Computed values

According to GFN1-xTB (tight binding), 4H-Ge (under biaxial strain of +0.75% in the (101̄0) plane) has a lowest optical phonon frequency at Γ (imaginary shown as negative) of 41.76 cm-1.
At the PBEsol level, WSi3O8 (C2) (remark: doubtful) shows a hole eff. mass (directional harmonic avg.) of 6.748 m0.
At the PBE level, BaSrScNbO6 (P4/nmm) (-2.4% uniaxial strain along [110]) shows a mean lateral strain ε_lat of 0.561 %.
According to HSE06@PBE, trigonal ordered ZnS₀.₇₅Se₀.₂₅ (No. 156) (pressure: 3 GPa) has a calculated electronic band gap of 2.90 eV.
According to PET-OMat-S (machine-learned potential), rhombohedral TaVGe₂ (No. 166) (remark: not the ground state) has a lowest optical phonon frequency at Γ (imaginary shown as negative) of 116.7 cm-1.
According to PBEsol, TiSi2O6 (C2) has a unit cell dimension a of 9.401 angstrom, a unit-cell parameter b of 4.967 angstrom, a c-axis lattice parameter of 5.689 angstrom, a crystal density of 2.501 g cm⁻³, an avg. NN distance r_NN of 1.647 angstrom and a cell angle beta (conventional cell) of 91.36 °.
At the Stillinger-Weber (force field) level, hexagonal ZnS (No. 186) (+1.5% uniaxial strain parallel to [0001]) shows an atomic volume of 19.8 A^3/atom. Measurements on unstrained ZnS (16-layer polytype, P63mc) find a volume of 19.78 Å³/atom (diffraction).
At the PBE0 level, GaAl3N4 (P-43m) shows a calculated E_g^dir of 5.387 eV. Measurements on Al0.75Ga0.25N (alloy, wurtzite, P63mc) find a band gap of 5.25 eV (film, 300 K, deep-UV photoluminescence).
According to PET-MAD-S 1.6 (machine-learned potential), rhombohedral Ga₄Br₇ (No. 166) has a formation enthalpy of -0.87 eV/atom.
According to PBEsol, rhombohedral SrCu₄As₂ (No. 166) (under biaxial strain of -1% in the (0001) plane) has a mean density of states in a window of roughly ±0.2 eV centred on E_F of 0.261 states/eV per atom, an energy relative to the unstrained structure of 2.483 meV atom⁻¹ and an average in-plane stress (tensile positive) of -2.273 GPa.
According to r²SCAN, monoclinic ordered In₀.₃₇₅Al₀.₆₂₅ (No. 10) (remark: doubtful: the cells may differ in a second way, such as a distortion that only some of them made, so their differences needn't come from the stated change) has a crystal density of 4.978 g cm⁻³, an avg. NN distance r_NN of 2.915 angstrom, a unit cell dimension a of 5.229 angstrom, a unit-cell parameter b of 3.036 angstrom, a c-axis lattice parameter of 10.35 angstrom and a cell angle beta (conventional cell) of 103.3 °.
At the PET-OMat-S (machine-learned potential) level, tetragonal SnSi₂Ge₃ (No. 119) (under biaxial strain of -1.5% in the (001) plane) shows an atomic volume of 24.0 A^3/atom.